[OFR2] TiWCoCu [Pmmm], +2% uniaxial strain along [001]: volume = 13.1 Å³/atom
[RPA@r2SCAN] magnesium silicide (Mg2Si) [P63/mmc]: formation energy = 0.16 eV/atom; vs measured: Mg2Si (Fm-3m): formation enthalpy -67 kJ/mol
[PBEsol] hexagonal ZnS: volume = 19.2 Å³/atom; vs measured: volume 19.81 Å³/atom (diffraction)
[AM05] strontium calcium oxide (SrCa2O3) [P-3m1], at 12 GPa: calculated smallest direct gap = 3.527 eV
[r2SCAN-L] Ti4InC2As [P-6m2]: calculated band gap = 0.00 eV
[r²SCAN] BaPdZn3 intermetallic [I4mm]: density of states within about 0.2 eV of the Fermi level = 0.513 states/eV per atom, Drude plasma energy (mean over directions) = 5.139 eV, Drude plasma energy (in the basal plane) = 5.593 eV, Drude plasma energy (along c) = 4.082 eV, resistivity times mean free path, ρλ (in the basal plane) = 11.05 10⁻¹⁶ Ω m², resistivity times mean free path, ρλ (along c) = 17.58 10⁻¹⁶ Ω m²
[PET-MAD-S 1.6 (machine-learned potential)] LaY3Pd4O10 [Pm], +1.2% biaxial strain in the (001) plane: volume = 13.0 Å³/atom
[HSE06] BaPbCdO2Br2 [Cm]: formation energy = -1.68 eV/atom